Q: What does DFT-PBE give for monoclinic Ta3Ge2Si4 in C2, #5?
A: The average DOS within approximately ±0.2 eV of the Fermi level is 0.380 states/eV per atom.

Q: What does rev-vdW-DF2 give for hexagonal CrWTe4 in P-6m2, #187 (under biaxial strain of -2.4% in the (0001) plane) (remark: doubtful: the cells may be in different spin or electronic states, so their differences needn't come from the stated change)?
A: The mean atomic volume is 25 A^3/atom.

Q: What does MACE-MPA-0 (machine-learned potential) give for Fe7W in Im-3m (+1.5% shear strain between [110] and [001])?
A: The strain energy Es is 1.044 meV/atom and the τ_shear is 1.841 GPa.

Q: What does PBE0@PBE give for tetragonal ZnGeO2 in P4mm, #99?
A: The theoretical band gap Eg is 3.1 eV.

Task: estimate the DFT-PBE result for CuPt-ordered AlGaAs2.
Answer: mean atomic volume 24 A^3/atom

Q: What does DFT-PBEsol give for monoclinic WNbSi4 in P2_1/m, #11?
A: The smallest first-neighbour distance of tungsten is 2.623 Å and the largest W–ligand distance in the first coordination shell is 2.668 Å.

Task: estimate the MACE-MPA-0 (machine-learned potential) result for tetragonal SnSiO4 in P-42_1m, #113 (under biaxial strain of +0.75% in the (001) plane).
Answer: strain energy Es 1.160 meV/atom and mean biaxial stress (tension positive) 2.388 GPa

Task: estimate the DFT-PBEsol result for orthorhombic Mo2TiTa in Cmm2, #35 (remark: without LO-TO splitting).
Answer: ω_max(Γ) 235 cm^-1

Task: estimate the DFT-PBE result for rhombohedral GeSi4C4Sn in R3m, #160 (under biaxial strain of +1.6% in the (0001) plane).
Answer: mean atomic volume 14 A^3/atom

Task: estimate the DFT (r2SCAN) result for Mn2BiCl in P-6m2.
Answer: theoretical band gap Eg 0.3 eV

Q: What does DFT-PBEsol give for Hf3CoRu2B3 in Amm2 (+2% biaxial strain in the (100) plane)?
A: The largest Hf–ligand distance in the first coordination shell is 2.815 Å and the εzz (z normal to the (100) plane) is -1.484 %.

Q: What does DFT-PBEsol give for orthorhombic Al2ScLaO6 in Imm2, #44 (+4.5% biaxial strain parallel to (010), zero out-of-plane strain)?
A: The strain energy Es is 54.14 meV/atom and the mean biaxial stress (tension positive) is 17.21 GPa.

Q: What does DFT-PBE give for a sheet of FeI2 (-2.4% biaxial strain in its plane)?
A: The work function φ is 4.9 eV.

Task: estimate the DFT (LDA) result for MgZnSe2 in P3m1.
Answer: elastic constant C13 40.15 GPa, elastic constant C33 104.8 GPa and elastic constant C44 15.86 GPa

Task: estimate the DFT (r2SCAN) result for monoclinic TaTiSi2 in Pm, #6 (under 5 GPa pressure).
Answer: mean atomic volume 15 A^3/atom

Q: What does PBE0@PBE give for trigonal ZnSiN2 in P3m1, #156?
A: The theoretical direct gap Eg,dir is 2.932 eV.

Q: What does DFT-PBE give for orthorhombic Al2CuTi in Imm2, #44 ([010] axis strained by +4.5%, remaining dimensions unchanged) (remark: doubtful)?
A: The longitudinal stress in uniaxial tension (+) or compression (−) is 8.690 GPa.

Q: What does DFT-PBEsol give for NiSi2 in Fm-3m?
A: The average DOS within approximately ±0.2 eV of the Fermi level is 0.295 states/eV per atom and the Fermi velocity averaged over the Fermi surface is 6.635 10⁵ m/s.

Q: What does DFT-PBEsol give for monoclinic ZrCe3O8 in C2/m, #12 (under biaxial strain of -0.75% in the (100) plane)?
A: The lattice parameter a is 12.53 Å, the unit cell dimension b is 3.744 Å, the c is 6.463 Å, the crystallographic density Dx is 7.111 g cm⁻³, the average nearest-neighbor distance is 2.255 Å and the smallest first-neighbour distance of oxygen is 2.192 Å.

Q: What does DFT (r2SCAN) give for orthorhombic HfSnSi2O8 in Imm2, #44 (under biaxial strain of +1.6% in the (001) plane)?
A: The largest Hf–ligand distance in the first coordination shell is 2.055 Å and the εzz (z normal to the (001) plane) is -0.807 %.

Q: What does DFT-PBE give for monoclinic La2GeSiO7 in Cm, #8?
A: The crystallographic density Dx is 4.755 g cm⁻³, the average nearest-neighbor distance is 1.824 Å, the lattice parameter a is 7.373 Å, the unit cell dimension b is 9.632 Å, the c is 4.922 Å and the cell angle beta (conventional cell) is 101.4 degrees.

Task: estimate the DFT-PBEsol result for Sb2O3 in P-421c (remark: doubtful).
Answer: mean atomic volume 15 A^3/atom
As measured, Sb2O3 (Fd-3m) has a volume of 17.34 Å³/atom (diffraction).

Q: What does DFT-PBEsol give for monoclinic VTaS5 in Pm, #6?
A: The smallest first-neighbour distance of sulfur is 2.201 Å and the largest S–ligand distance in the first coordination shell is 2.380 Å.

Q: What does PBE+U give for monoclinic MnCr2Cd2O8 in Cm, #8?
A: The mean atomic volume is 13 A^3/atom.

Q: What does r2SCAN+D3(BJ) give for rock-salt SrS in Fm-3m?
A: The theoretical direct gap Eg,dir is 3.354 eV.
When it is measured, the smallest direct gap is 4.83 eV (NaCl structure, 2 K, at X).

Task: estimate the GLLB-SC result for rhombohedral MgSrF4 in R-3m, #166.
Answer: directional harmonic mean hole mass ⟨1/mh*⟩⁻¹ 2.066 m0

Task: estimate the DFT (LDA) result for monoclinic Ge4SSeTe2 in C2/m, #12.
Answer: theoretical band gap Eg 0.3 eV

Task: estimate the r2SCAN+rVV10 result for trigonal In2NP in P-3m1, #164.
Answer: theoretical band gap Eg 0.0 eV

Q: What does DFT (LDA) give for orthorhombic AlIn3P3As in Aem2, #39?
A: The theoretical direct gap Eg,dir is 0.753 eV.

Task: estimate the PET-OMat-S (machine-learned potential) result for trigonal In2V4BO in P-3m1, #164 (remark: doubtful: it relaxed to a cell whose proportions differ from the given one's by over 8%).
Answer: Hill-averaged shear modulus GH 45.07 GPa, E_Hill 117.0 GPa, elastic constant C11 148.4 GPa, elastic constant C12 74.96 GPa, elastic constant C13 57.93 GPa and elastic constant C33 194.0 GPa

Q: What does DFT-PBEsol give for tetragonal Sn4PtCo in P4/mmm, #123?
A: The formation energy from the elements is -0.3 eV per atom.

Q: What does GLLB-SC give for hexagonal WMoS4 in P-6m2, #187 (+1.6% biaxial strain parallel to (0001), zero out-of-plane strain)?
A: The theoretical direct gap Eg,dir is 1.543 eV.
Experimentally, unstrained WMoS4 (alloy, P63/mmc) has a smallest direct gap of 1.92 eV (80 K, reflectance).